Y3Cu2Al (P4/mmm) by r2SCAN meta-GGA => mean Bader basin volume (Y) 17.0 Å³, mean Bader basin volume (Cu) 25.1 Å³, mean Bader basin volume (Al) 29.0 Å³
CaMnP2O7 (P21/c) by r2SCAN+U => volume 12.2 Å³/atom; vs experiment: CaMnP2O7 (P-1): volume = 11.81 Å³/atom (diffraction)
Pa3NpN7 (Cmcm) by r2SCAN meta-GGA => net magnetic moment 0.09 μB/atom
Y5Ir4Pd (P4/mmm) by r2SCAN meta-GGA => colour CIELAB (L*) 77, colour CIELAB (a*) 4, colour CIELAB (b*) 23, colour CIELAB (C*) 23
Y2WIr3 (P63/mmc) by r2SCAN meta-GGA => states at Fermi level with spin-orbit coupling 0.75 per eV per atom, cohesive energy with spin-orbit coupling 6.57 eV/atom
BeF2 (P6222) by r2SCAN meta-GGA => electron mass (in the ab plane) 0.68 m_e, electron mass (along c) 0.67 m_e
NiRuGe2 (Pmc21) by r2SCAN meta-GGA => absorption of a small sphere in water (400 to 700 nm) 11 μm²/μm³, absorption of a small sphere in water (700 to 1350 nm) 3.6 μm²/μm³
CsLaCuO3 (C2/m) by r2SCAN meta-GGA => volume 17.4 Å³/atom
La2MnRh4As3 (P-4m2) by r2SCAN meta-GGA => field gradient Vzz (La) 1.68 ×10²¹ V/m², field gradient's asymmetry (La) 0.11, quadrupole coupling size (La) 8.38 MHz, highest NQR line (La) 1.79 MHz, field gradient Vzz (Mn) 2.61 ×10²¹ V/m², field gradient's asymmetry (Mn) 0.00
FeRhPt2 (P4/mmm) by r2SCAN meta-GGA => electrons per atom (filled shells, Fe 3d) 6.5, band centre from the Fermi level (filled shells, Fe 3d) -3.40 eV, electrons per atom (filled shells, Rh 4d) 8.2, band centre from the Fermi level (filled shells, Rh 4d) -2.69 eV, electrons per atom (filled shells, Pt 5d) 9.0, band centre from the Fermi level (filled shells, Pt 5d) -3.70 eV
In4SnTe5 (I4/mmm) by r2SCAN+rVV10 => permittivity at 633 nm (ε1) 13, permittivity at 633 nm (ε2) 13
TaPtCu (P-6m2) by r2SCAN meta-GGA => states at the Fermi level 0.55 per eV per atom
LaAl (Cmcm) by r2SCAN meta-GGA => mean Bader basin volume (La) 26.2 Å³, mean Bader basin volume (Al) 27.0 Å³
C5H5NO3S (P21/c) by r2SCAN+rVV10 => distance to the next valence band 0.00 eV
Ca5Mg3 (I4/mcm) by r2SCAN meta-GGA => reflectance (450 nm) 75 %, reflectance (550 nm) 83 %, reflectance (633 nm) 85 %, reflectance (650 nm) 85 %
Fr3CaMn2F9 (P-3m1) by HSE06 hybrid DFT => sizes of the largest moments within atomic spheres (Mn) 4.32 μB